Simulation summary

corundum-type V2O3 [R-3c] (-1.2% biaxial strain in the (10-10) plane) was studied in HSEsol (remark: doubtful), where its calculated energy gap equals 0.8 eV. In the lab, unstrained V2O3 (C2/c) shows a band gap of 0.6 eV (at an unstated temperature).
Within DFT-r2SCAN, YScCu [I4mm] (on the lattice of YScAg) is found to have a mean density of states in a window of roughly ±0.2 eV centred on EF of 1.024 states/eV per atom, a mean magnitude of the group velocity on the Fermi surface of 2.314 10⁵ m/s, a largest atomic spin magnetic moment of 0.000 μ_B, a Drude plasma energy ħω_p averaged over directions of 2.779 eV, a ħω_p,ab of 2.909 eV and a direction-averaged ρλ of 19.89 10⁻¹⁶ Ω m².
Within EAM (force field), TiTaWAl [No. 216] is found to have an incompressibility of 154 GPa.
TiBiTe2 [P-6m2] was studied in DFT-r2SCAN, where its ΔHf equals -0.5 eV/atom.
Within GFN1-xTB (tight binding), SnBi2Se2Te2 [No. 160] (under biaxial strain of -1.6% in the (0001) plane) is found to have a lowest zone-center optical phonon frequency (negative if imaginary) of 31.88 cm⁻¹.
CsRbAuAs [No. 40] was studied in AM05 (remark: doubtful: it includes the strain energy of another functional's geometry), where its ΔHf equals -0.4 eV/atom.
Within PET-OMAD-S (machine-learned potential), ScTiV2P2 [I4mm] is found to have an incompressibility of 154 GPa.
Within DFT-PBEsol, Cs3RbNa2Sb2 [No. 156] is found to have an incompressibility of 12 GPa.
Ga5P3Sb2 [Imm2] was studied in PET-OMAD-S (machine-learned potential), where its lowest zone-center optical phonon frequency (negative if imaginary) equals 47.55 cm⁻¹, its mean phonon thermal conductivity κph at a temperature of 300 K equals 14.19 W m-1 K-1 and its average lattice thermal conductivity of the isotopically pure crystal at room temperature equals 14.51 W m-1 K-1.
LuY2Cu [No. 123] was studied in SevenNet-0 (machine-learned potential), where its incompressibility equals 55 GPa.
AuCu3Hg4 [No. 123] was studied in r2SCAN+SOC, where its ΔHf equals 0.1 eV/atom.
Mg2CdSc6In3 [No. 12] was studied in DFT (LDA), where its mean density of states in a window of roughly ±0.4 eV centred on EF equals 0.879 states/eV per atom.
ZrPd5Ga [No. 123] was studied in r2SCAN+SOC, where its volume equals 16 Å³ per atom.
Within DFT-r2SCAN, AgCu2AsS4 [Pmn21] is found to have a volume of 19 Å³ per atom.
Pd2CuAl3 [No. 164] was studied in vdW-DF, where its mean density of states in a window of roughly ±0.2 eV centred on EF equals 0.233 states/eV per atom.
YGaF6 [No. 148] was studied in DFT-PBEsol, where its lowest zone-center optical phonon frequency (negative if imaginary) equals 46.94 cm⁻¹, its mean high-frequency relative permittivity equals 2.105, its directionally averaged long-wavelength refractive index equals 1.451 and its linear birefringence (e-ray index minus o-ray index) equals 0.002.
Cu2ZrP2 [No. 164] (uniaxial [0001] strain of +3%) was studied in DFT-HSE06 (remark: without LO-TO splitting), where its highest Γ-point phonon frequency equals 329 cm⁻¹.
Within rigid-ion Morse (force field), magnesium orthogermanate (Mg2GeO4) [No. 74] is found to have an isotropic shear modulus μ (Hill approximation) of 70.61 GPa, a Young's modulus (Voigt–Reuss–Hill average) of 184.9 GPa, a Poisson's ratio from the Hill-averaged bulk and shear moduli of 0.309, a longitudinal wave speed cL in a polycrystal of 7.824 km/s, a transverse elastic wave velocity in the polycrystal of 4.110 km/s and an elastic-constant Debye temperature TD of 624.7 K. In the lab, Mg2GeO4 (olivine structure, Pnma) shows a longitudinal speed of sound of 7.31 km/s (polycrystal, bulk density 4.038 g/cm3) and a transverse speed of sound of 4.4 km/s (polycrystal, bulk density 4.028 g/cm3). In the lab, Mg2GeO4 (spinel, Fd-3m) shows a shear modulus of 110 GPa (single crystal, 298 K).
Within DFT-r2SCAN, Pb2ZnSn3Se6 [No. 12] is found to have a volume of 27 Å³ per atom.
TiAl2Si [No. 139] was studied in DFT-PBEsol, where its lowest zone-center optical phonon frequency (negative if imaginary) equals 197.9 cm⁻¹, its basal-plane ρe-ph at room temperature equals 32.56 μΩ-cm, its c-axis resistivity due to electron-phonon scattering at room temperature equals 26.26 μΩ-cm, its λep equals 0.401 and its electron mean free path at room temperature equals 5.470 nm.
Within DFT-r2SCAN, YGaGe2 [P4/mmm] is found to have a ρλ product along [001] of 10.01 10⁻¹⁶ Ω m².
Within r2SCANh, Al5P2AsSb2 [R3m] is found to have a calculated lowest direct bandgap of 1.561 eV.
Within PET-OMat-S (machine-learned potential), AgCuCdSnSe4 [No. 82] is found to have an incompressibility of 49 GPa.
In3Ga2Al2As7 [No. 160] (at the lattice parameters of In3Ga2Al2P7) was studied in DFT-r2SCAN, where its average nearest-neighbour interatomic distance equals 2.408 Å and its avg. NN distance at the As site (4 neighbors) equals 2.452 Å.
SiGe3O8 [No. 81] (under biaxial strain of +2.4% in the (001) plane) was studied in DFT (LDA) (remark: without LO-TO splitting), where its highest Γ-point phonon frequency equals 979 cm⁻¹.
Within SevenNet-l3i5 (machine-learned potential), NiPtAl2 [No. 123] (uniaxial [001] strain of -1.6%) (remark: doubtful: it relaxed to a cell whose proportions differ from the given one's by over 8%; without LO-TO splitting) is found to have a highest Γ-point phonon frequency of 333 cm⁻¹.
CoIrGe2 [No. 31] (+2% [010] uniaxial strain, lateral dimensions fixed) was studied in DFT (LDA), where its mean density of states in a window of roughly ±0.2 eV centred on EF equals 0.751 states/eV per atom.
loellingite iron diarsenide was studied in PET-OMAD-S (machine-learned potential), where its isotropic shear modulus μ (Hill approximation) equals 92.64 GPa, its Young's modulus (Voigt–Reuss–Hill average) equals 228.4 GPa, its Poisson's ratio from the Hill-averaged bulk and shear moduli equals 0.233, its longitudinal wave speed cL in a polycrystal equals 5.872 km/s, its transverse elastic wave velocity in the polycrystal equals 3.466 km/s and its elastic-constant Debye temperature TD equals 466.1 K. Experiment gives it a Debye temperature of 510 K (single crystal, calorimetric, specific heat).
Within DFT (LDA), NaCP [Cc] is found to have a volume of 20 Å³ per atom.
Al2GaB2P5 [No. 8] was studied in DFT-HSE06, where its theoretical density equals 3.017 g/cm3, its average nearest-neighbour interatomic distance equals 2.116 Å, its lattice parameter along the a axis equals 19.03 Å, its unit cell dimension b equals 3.561 Å, its length of lattice vector c equals 5.057 Å and its β angle of the conventional unit cell equals 105.3 degrees.
Zr3SnO8 [No. 215] was studied in GW (G0W0@LDA), where its calculated lowest direct bandgap equals 5.743 eV.
MnCoZn4 [No. 123] (uniaxial [100] strain of -3%) was studied in DFT-r2SCAN (remark: doubtful), where its strain energy equals -27.29 meV atom⁻¹ and its σ (uniaxial, tension positive) equals 0.169 GPa.